First-principles data

Crystal & Symmetry & Theory & Result & experiment \\
\hline
orthorhombic RhNiMg₄La₂ & Amm2, no. 38 & DFT (r2SCAN) & shear modulus 19.1 GPa; Young's modulus 51.2 GPa; Poisson ratio 0.34; density 4.91 g/cm³; hydrostatic bulk modulus 54.1 GPa; universal anisotropy index 5.3 & - \\
CaNb2O6 & C2/m & DFT (r2SCAN) & bulk over shear modulus 1.98; longitudinal sound speed 6.31 km/s; transverse sound speed 3.47 km/s; mean sound speed 3.86 km/s; Debye temperature 480 K; minimum lattice thermal conductivity 1.3 W/(m K) & - \\
monoclinic YbN₃O₉ & P2₁/c, no. 14 & r²SCAN+rVV10 shifted to the HSE06 gap & refractive index at long wavelengths 1.66; electronic permittivity 2.77; refractive index at 589 nm 1.69; birefringence at long wavelengths 0.130; birefringence at 589 nm 0.140; Abbe number 38 & - \\
orthorhombic SrPF & Cmcm, no. 63 & DFT (r2SCAN) & elastic constant (C44) 34.6 GPa; elastic constant (C55) 32.2 GPa; elastic constant (C66) 41.4 GPa & - \\
monoclinic YLa₂SrS₄ & P2/m, no. 10 & DFT (r2SCAN) & nearest neighbours (Y–S) 2.82 Å; nearest neighbours (La–S) 2.91 Å; nearest neighbours (Sr–S) 2.91 Å & - \\
Ir3PtGa4 & P4/mmm & DFT (r2SCAN) & states at the Fermi level per eV per atom of its element (Ir 5d) 0.22; states at the Fermi level per eV per atom of its element (Pt 5d) 0.16; states at the Fermi level per eV per atom of its element (Ga 4s) 0.078; states at the Fermi level per eV per atom of its element (Ga 4p) 0.10 & - \\
cubic Al₁₆Ru₇Zr₆ & Fm3̄m, no. 225 & DFT (r2SCAN) & states at the Fermi level 0.53 per eV per atom & - \\
orthorhombic In₂Hf & Cmmm, no. 65 & DFT (r2SCAN) & mean interband ε2 from 800 to 2500 nm 35 & - \\
trigonal TaHfInO₆ & P3̄1c, no. 163 & DFT (r2SCAN) & energy above hull 98 meV/atom; cohesive energy 6.68 eV/atom; density 8.53 g/cm³; formation energy with spin-orbit coupling -2.920 eV/atom & - \\
trigonal Mg₅O₉H₈ & P3̄m1, no. 164 & r²SCAN+rVV10 shifted to the HSE06 gap & refractive index at long wavelengths 1.58; electronic permittivity 2.48; refractive index at 589 nm 1.59; birefringence at long wavelengths 0.035; birefringence at 589 nm 0.033; Abbe number 69 & - \\
hexagonal AuTi₄GeC₂ & P6̄m2, no. 187 & DFT (r2SCAN) & net moment 0.0 μB per atom & - \\
orthorhombic Mo₂PrTlO₈ & Pbcn, no. 60 & DFT (r2SCAN) & mean Bader basin volume (Tl) 30.6 Å³; mean Bader basin volume (Pr) 16.8 Å³; mean Bader basin volume (Mo) 10.2 Å³; mean Bader basin volume (O) 16.1 Å³ & - \\
trigonal AgRhCs₂H₆ & P3̄m1, no. 164 & DFT (r2SCAN) & volume 18 Å³ per atom & - \\
rhombohedral RbZn₂BO₃Cl₂ & R32, no. 155 & hybrid DFT (HSE06) & calculated least direct gap 5.97 eV; calculated band gap with spin-orbit coupling 5.61 eV & optical gap = 6.25 eV (UV absorption edge) \\
monoclinic rubidium dichromate & P2₁/c, no. 14 & DFT (r2SCAN) & mean Bader charge (Rb) 0.91 e; mean Bader charge (Cr) 2.17 e; mean Bader charge (O) -0.88 e & - \\
hexagonal Mo₃Ca₂O₈ & P6₃mc, no. 186 & r²SCAN+U & field gradient Vzz (Mo) -7.63 ×10²¹ V/m²; field gradient's asymmetry (Mo) 0.92; quadrupole coupling size (Mo) 4.06 MHz; highest NQR line (Mo) 1.09 MHz & - \\